Computed values

Task: estimate the r2SCAN result for ScCrC2 (P63/mmc).
Answer: volume 10.4 Å³ per atom

Task: estimate the r²SCAN+rVV10 result for orthorhombic indium oxyfluoride (Pmn2$_1$, orthorhombic).
Answer: volume 13.5 Å³ per atom
When InOF (Fddd) is measured, the volume is 12.48 Å³/atom (diffraction).

Task: estimate the r2SCAN result for cubic WH$_2$ (Fm$\bar{3}$m, cubic).
Answer: volume 7.1 Å³ per atom

Task: estimate the PBEsol result for rhombohedral Zr$_4$P$_3$Te$_2$ (R$\bar{3}$m, rhombohedral).
Answer: volume 21.5 Å³ per atom

Task: estimate the r²SCAN+rVV10 result for rhombohedral AlCdSbS (R3m, rhombohedral).
Answer: volume 27.0 Å³ per atom

Task: estimate the r²SCAN+rVV10 result for tetragonal In$_2$BaTl$_2$I$_6$ (I4/mmm, tetragonal).
Answer: volume 39.6 Å³ per atom

Task: estimate the vdW-DF-cx result for orthorhombic BiTl$_2$F$_5$ (Fmm2, orthorhombic).
Answer: volume 19.9 Å³ per atom

Task: estimate the r2SCAN result for rhombohedral Hf$_2$MgS$_3$ (R3m, rhombohedral).
Answer: volume 17.1 Å³ per atom